With rev-vdW-DF2, we obtain for Cu$_3$Sn$_5$O$_8$ (space group P4mm, no. 99) ((001) biaxial strain, ε$_∥$ = -2.25%, ε$_⊥$ = 0) a calculated band gap E$_g$ of 0.00 eV.
Calculations on ScIn2GaN4 (space group P3m1) (+2.4% biaxial strain in the (0001) plane) with HSE06 yield a calculated band gap E$_g$ of 1.73 eV.
Calculations on strontium lanthanum gallate (space group I4mm, no. 107) (under biaxial strain of -1.5% in the (100) plane) with GW (G₀W₀@PBE) yield a calculated band gap E$_g$ of 5.20 eV.
Calculations on a sheet of MoTe2 (-1.6% biaxial strain in its plane) with PBE yield a calculated band gap E$_g$ of 0.00 eV.
Calculations on SnSi$_7$ (space group P$\bar{4}$3m, no. 215) (constrained to the GeSi$_7$ lattice) with LDA yield a calculated band gap E$_g$ of 0.00 eV.
With HSE06@PBE, we obtain for BiCs$_3$SbI$_9$ (space group P3m1, no. 156) (constrained to the Cs$_3$BiSbBr$_9$ lattice) a calculated band gap E$_g$ of 1.82 eV.
Calculations on InB$_2$PAs$_2$ (space group P3m1, no. 156) with r2SCAN+D3(BJ) (remark: doubtful: the gap is so narrow that the bands may be crossed or inverted) yield a calculated band gap E$_g$ of 0.07 eV.
Calculations on SnZnO2 (space group P4mm) with PBE yield a calculated band gap E$_g$ of 1.49 eV.
Calculations on TiSnSe4 (space group P2/m) (-3% biaxial strain in the (100) plane) with PBE+D3(BJ) yield a calculated band gap E$_g$ of 0.00 eV.
Calculations on Ni$_3$ZnO$_4$ (space group R$\bar{3}$m, no. 166) (under biaxial strain of +1% in the (0001) plane) with vdW-DF yield a calculated band gap E$_g$ of 1.06 eV.
With PBEsol, we obtain for PbGe$_2$SiO$_8$ (space group Cmmm, no. 65) (constrained to the SnGe$_2$SiO$_8$ lattice) a calculated band gap E$_g$ of 1.20 eV.
When ZrTiO4 (alloy, Pbcn) at ambient pressure is measured, the band gap is 3.65 eV (diffuse reflectance at room temperature). Calculations on ZrTiO$_4$ (space group R$\bar{3}$m, no. 166) (P = 10 GPa) with HSEsol yield a calculated band gap E$_g$ of 3.22 eV.
Calculations on RuSnSr$_2$O$_6$ (space group I4/m, no. 87) with HSE06 yield a calculated band gap E$_g$ of 1.77 eV.
When unstrained LiCl (rock salt, Fm-3m) is measured, the band gap is 9.4 eV (mostly low-temperature values). With HSE06@PBE, we obtain for rock-salt lithium chloride (space group Fm$\bar{3}$m, no. 225) (under biaxial strain of +1.6% in the (110) plane) a calculated band gap E$_g$ of 7.65 eV.
Calculations on Sn$_2$LaNaO$_6$ (space group I$\bar{4}$2m, no. 121) with r2SCAN yield a calculated band gap E$_g$ of 2.76 eV.
With r2SCAN, we obtain for lutetium niobate (space group P2/c, no. 13) ((001) biaxial strain, ε$_∥$ = +1.5%, ε$_⊥$ = 0) a calculated band gap E$_g$ of 3.82 eV.
In experiments on BaZrO3 (Pm-3m), the optical gap is 4.76 eV (assuming an indirect gap, at an unstated temperature, from a Tauc plot of transmission, on a single crystal). Calculations on cubic barium zirconate (constrained to the PbZrO$_3$ lattice) with PBEsol yield a calculated band gap E$_g$ of 3.22 eV.
Calculations on an ultrathin sheet of GaIn$_3$Te$_4$ (+3% in-plane biaxial strain) with GLLB-SC yield a calculated band gap E$_g$ of 1.53 eV.
Calculations on Zn$_2$Mg$_2$TeSe$_3$ (space group Fmm2, no. 42) (under biaxial strain of -1.5% in the (001) plane) with PBE yield a calculated band gap E$_g$ of 1.54 eV.
Calculations on PbHgSSe (space group R3m) with PBE yield a calculated band gap E$_g$ of 0.00 eV.
With PBEsol, we obtain for Ni$_3$PtGe$_4$ (space group Pm, no. 6) a calculated band gap E$_g$ of 0.00 eV.
With HSE06+D3(BJ), we obtain for In$_5$P$_2$As$_2$Sb (space group Imm2, no. 44) a calculated band gap E$_g$ of 0.55 eV.
With HSE06@PBE, we obtain for an ultrathin sheet of Ga$_2$TeSe (-1% in-plane uniaxial strain perpendicular to the shortest lattice vector) a calculated band gap E$_g$ of 1.89 eV.
Calculations on Zn$_4$CdMgO$_6$ (space group P2/m, no. 10) (under biaxial strain of -1.6% in the (001) plane) with HSE06@PBE yield a calculated band gap E$_g$ of 2.46 eV.
Calculations on AlVMo (space group I4mm, no. 107) with LAK yield a calculated band gap E$_g$ of 0.00 eV.
Measurements on unstrained LuNi2B2C (I4/mmm) find a band gap of 0 eV (a metal, no gap). With optB88-vdW, we obtain for lutetium nickel borocarbide (space group I4/mmm, no. 139) ((110) biaxial strain, ε$_∥$ = +3.6%, ε$_⊥$ = 0) a calculated band gap E$_g$ of 0.00 eV.
With HSE06@PBE, we obtain for an ultrathin sheet of HfSSe a calculated band gap E$_g$ of 1.68 eV.
With HSE06@PBE, we obtain for Zr$_3$Sr$_2$BaO$_9$ (space group P4/mmm, no. 123) a calculated band gap E$_g$ of 5.12 eV.
With HSE06@PBE, we obtain for BiKTe$_2$ (space group R$\bar{3}$m, no. 166) (under biaxial strain of +0.8% in the (0001) plane) a calculated band gap E$_g$ of 1.49 eV.
Calculations on cubic spinel germanium nitride with r2SCAN yield a calculated band gap E$_g$ of 2.33 eV.
With GFN1-xTB (tight binding), we obtain for an ultrathin sheet of Pt$_3$SnS$_2$Se$_6$ a calculated band gap E$_g$ of 1.13 eV.
With HSEsol, we obtain for Pb$_3$S$_2$Te (space group I4/mmm, no. 139) (-0.5% uniaxial deformation along [001]) a calculated band gap E$_g$ of 0.32 eV.